Within r²SCAN50, zinc gallium telluride (ZnGa2Te4) (P-42m, No. 111) is found to have a theoretical band gap of 3.62 eV. In experiments on ZnGa2Te4 (phase not stated), the band gap is 1.35 eV (298 K, structure uncertain). Within DD-r²SCANH, the lithium barium tin oxide Li2BaSnO4 (I-42m, No. 121) (on the lattice of Li2BaGeO4) is found to have a theoretical band gap of 5.78 eV. InScZnO4 (R3m) was studied in DFT-HSE06, where its theoretical band gap equals 3.42 eV. Within GW (G0W0@r²SCAN), B4 magnesium selenide (+2.4% biaxial strain in the (10-10) plane, other dimensions held) is found to have a theoretical band gap of 4.27 eV. As measured, unstrained MgSe (zincblende, F-43m) has a band gap of 4.0 eV. LaYRhCu intermetallic (Amm2, No. 38) was studied in OFR2, where its theoretical band gap equals 0.00 eV. Within HISS, Ti2N (R-3m) is found to have a theoretical band gap of 0.00 eV. CsCaBrCl2 (P4/mbm, No. 127) was studied in evGW0@r²SCAN, where its theoretical band gap equals 8.01 eV. Sc2ZrTiIn2 (P-3m1) was studied in HISS, where its theoretical band gap equals 0.00 eV. Within DFT-HSE06, Mg2Hg2SeTe3 (P-4m2) is found to have a theoretical band gap of 1.25 eV. Mg2Cd2S3Se (P3m1, No. 156) was studied in GW (G0W0@r²SCAN), where its theoretical band gap equals 2.71 eV. Within DFT-PBEsol, ZrSSe (P21/m, No. 11) is found to have a theoretical band gap of 0.53 eV. Measurements on ZrSSe (alloy, P-3m1) find a band gap of 1.32 eV (optical absorption). Within HISS, the zirconium tin selenide ZrSnSe4 (P2/m, No. 10) (remark: doubtful) is found to have a theoretical band gap of 0.40 eV. Within r²SCAN+rVV10, tin(II) oxide (SnO) (Pmn21, No. 31) (-1% biaxial strain in the (001) plane) is found to have a theoretical band gap of 1.61 eV. Experimentally, unstrained SnO (P4/nmm) has a band gap of 0.7 eV. Within DFT-r2SCAN, the lithium cadmium tin bromide Li2CdSnBr6 (R3, No. 146) (-0.75% biaxial strain in the (10-10) plane) is found to have a theoretical band gap of 2.84 eV. Within rSCAN, CaC2-type yttrium dicarbide is found to have a theoretical band gap of 0.00 eV. Measurements on it find a band gap of 0 eV (CaC2 type (C11a), body-centred tetragonal, a metal, no gap). potassium cyanide (KCN) (Pmmn, No. 59) (+2.25% shear strain between [001] and [100]) was studied in DFT-HSE06, where its theoretical band gap equals 6.90 eV. Within evGW0@r²SCAN, Al6PAs5 (P-4m2) is found to have a theoretical band gap of 2.01 eV. Mg2LaHgP3 (P63/mmc) was studied in CAM-B3LYP, where its theoretical band gap equals 2.94 eV. Within PBEsol+DMFT, KNi2Se2 (I4/mmm) (at 12 GPa) is found to have a theoretical band gap of 0.00 eV. Experimentally, KNi2Se2 (I4/mmm) at ambient pressure has a band gap of 0 eV (a metal, no gap). B2 CoAl (Pm-3m) (+2.4% shear strain between [110] and [001]) was studied in HISS, where its theoretical band gap equals 0.00 eV. Experiment gives unstrained CoAl (Pm-3m) a band gap of 0 eV (metallic, no gap). Within DFT-PBEsol, wurtzite magnesium telluride (P63mc, No. 186) is found to have a theoretical band gap of 2.38 eV. Experimentally, MgTe (P63mc) has a band gap of 3.49 eV (β, wurtzite, direct). Zr3SSe5 (P3m1, No. 156) (at 2 GPa) was studied in M08-SO, where its theoretical band gap equals 2.96 eV. Within DFT-r2SCAN, lithium hexafluorostannate (Li2SnF6) (P-31m, No. 162) is found to have a theoretical band gap of 6.32 eV. Within SCAN, ScPtPd2 intermetallic (P4/mmm, No. 123) (at 10 GPa) is found to have a theoretical band gap of 0.00 eV.